First-principles data

HgBaGeSe4 in Ama2 was studied in HSE06 hybrid DFT, where its calculated energy band gap equals 2.1 eV. Experiment gives it a band gap of 2.49 eV (orthorhombic).
Within r2SCAN meta-GGA, Co6H in C2/m is found to have an excess volume of the spin-polarised over the non-spin-polarised state of 9.31 % and a magnetic deformation proxy of 1.76 %.
Within r2SCAN meta-GGA, Cr2MgO4 in Fd-3m is found to have a crystallographic density Dx of 4.42 g/cm³ and a cohesive energy Ec of 5.50 eV/atom. In the lab, Cr2MgO4 (Fd-3m) shows a density of 4.4 g/cm³ (spinel).
Si3O5F2 in Ama2 was studied in r2SCAN meta-GGA, where its ε∞ (r2SCAN) equals 1.62.
CsMnF4 in R-3 was studied in r²SCAN+U+rVV10, where its mean atomic volume equals 18 Å3/atom. In the lab, CsMnF4 (P4/nmm) shows a volume of 16.66 Å³/atom (diffraction).
TaSeS in P3m1 was studied in r²SCAN+rVV10, where its net spin moment equals 0.0 μB/atom.
perovskite VScO3 was studied in r²SCAN+U, where its crystallographic density Dx equals 4.62 g/cm³ and its formation energy with respect to competing phases equals 31 meV atom⁻¹.
Within r²SCAN+rVV10, SrTlI3 in Pnma is found to have a mean atomic volume of 40 Å3/atom.